{"formula": "rhombohedral Pd₃PtSr₂", "sg": "R-3m", "case": "neutral V_Pt center, 24-atom cell, from the pure elements", "xc": "HSE06 hybrid DFT", "remark": "doubtful: it includes the strain energy of another functional's geometry", "formation energy [eV]": 2.31}
{"formula": "Y6Te3Se2", "sg": "C2/m", "xc": "DFT (PBEsol)", "N(E) within ~0.4 eV of EF [states/eV per atom]": 0.610}
{"formula": "hexagonal NbHfCS(11-20)", "sg": "P-6m2", "case": "8.3 Å film", "xc": "r2SCAN meta-GGA", "work function φ [eV]": 3.71}
{"formula": "rhombohedral BiSn₂Zn(11-20)", "sg": "R3m", "case": "6.5 Å film", "xc": "r2SCAN meta-GGA", "remark": "doubtful", "N(E) within ~0.2 eV of EF [states/eV per atom]": 0.311}
{"formula": "triclinic NbZr₃Hf(010)", "sg": "P-1", "case": "21.0 Å film", "xc": "DFT (PBEsol)", "N(E) within ~0.2 eV of EF [states/eV per atom]": 1.340}
{"formula": "orthorhombic PdBaCl₄(010)", "sg": "Pbcn", "case": "18.6 Å film", "xc": "HSE06 hybrid DFT", "surface energy [J/m2]": 0.19}
{"formula": "orthorhombic AuUCsSe₃(110)", "sg": "Cmcm", "case": "8.0 Å film", "xc": "DFT (PBEsol)", "surface energy [J/m2]": 0.49}
{"formula": "rhombohedral Co₃ZrB₂", "sg": "R-3m", "case": "Hf_Zr center (site 1 of 2), 1 in 6", "xc": "MS0", "remark": "doubtful: it includes the strain energy of another functional's geometry", "energy of substitution [eV]": -0.15}
{"formula": "tetragonal BiCu₂Sc₂(101)", "sg": "P4/mbm", "case": "6.7 Å film", "xc": "DFT (PBEsol)", "work function φ [eV]": 3.25}
{"formula": "monoclinic Ti₃Zr₂Si₄(010)", "sg": "P2₁/c", "case": "6.8 Å film", "xc": "r2SCAN+SOC", "remark": "doubtful: it includes the strain energy of another functional's geometry", "surface energy [J/m2]": 2.47}
{"formula": "Y3CoAl3Sn2", "sg": "P-62m", "xc": "DFT (PBEsol)", "remark": "without LO-TO splitting", "top zone-centre optical mode [cm⁻¹]": 340}
{"formula": "orthorhombic Al₄InAsSb₄", "sg": "Imm2", "xc": "DFT (PBEsol)", "remark": "doubtful", "CBM effective mass [m_e]": 0.07}
{"formula": "tetragonal MnMgGe(100)", "sg": "P4/nmm", "case": "5.7 Å film", "xc": "r2SCAN meta-GGA", "remark": "doubtful: it includes the strain energy of another functional's geometry", "surface energy [J/m2]": 1.24}
{"formula": "rhombohedral AlCu₄Ag₂", "sg": "R3m", "xc": "r2SCAN meta-GGA", "N(E) within ~0.4 eV of EF [states/eV per atom]": 0.281}
{"formula": "K2NaScF6", "sg": "I4/m", "case": "(100) surface, 8.9 Å film", "xc": "HSE06 hybrid DFT", "ionization energy [eV]": 8.21}
{"formula": "La3PSe2", "sg": "Immm", "case": "neutral P-on-Se antisite, 30-atom cell", "xc": "DFT (PBEsol)", "N(E) within ~0.4 eV of EF [states/eV per atom]": 0.436}
{"formula": "orthorhombic CaF₂", "sg": "Pnma", "xc": "SOGGA11-X", "calculated largest gap near EF [eV]": 12.21, "calculated occupied-unoccupied gap [eV]": 12.21, "expt.": "CaF2 (Fm-3m): band gap = 12.0 eV"}
{"formula": "HfZrVS6", "sg": "R3", "case": "neutral Hf interstitial, 36-atom cell", "xc": "vdW-DF-C09", "N(E) within ~0.4 eV of EF [states/eV per atom]": 0.394, "spin polarization near the Fermi level [%]": 86.45, "M_tot per cell [μ_B]": 7.984, "maximum spin magnetic moment on a single atom [μ_B]": 1.671}
{"formula": "Al7As6Sb", "sg": "R3m", "case": "neutral H interstitial, 42-atom cell", "xc": "DFT (PBEsol)", "calculated largest gap near EF [eV]": 0.644, "calculated occupied-unoccupied gap [eV]": 0.000}
{"formula": "VFe5C2", "sg": "P21", "xc": "r2SCAN+rVV10", "remark": "doubtful", "total magnetic moment per atom [μB/atom]": 1.35}
{"formula": "monoclinic SrBa₂B₂O₆", "sg": "C2/m", "case": "neutral Sr_Ba center, 33-atom cell", "xc": "DD-RSH-CAM", "calculated largest gap near EF [eV]": 7.224, "calculated occupied-unoccupied gap [eV]": 7.224}
{"formula": "tetragonal Ga₂Co₃V", "sg": "P4/mmm", "xc": "HSE12s", "N(E) within ~0.2 eV of EF [states/eV per atom]": 0.415}
{"formula": "GaTaO4", "sg": "Pnc2", "case": "(110) surface, 8.5 Å film", "xc": "SevenNet-0 (machine-learned potential)", "surface energy [J/m2]": 1.08}
{"formula": "Sc2PdCuAl4", "sg": "Amm2", "xc": "DFT (PBEsol)", "wavenumber of the lowest-lying optical phonon at the Brillouin zone centre (negative if imaginary) [cm⁻¹]": 126.7}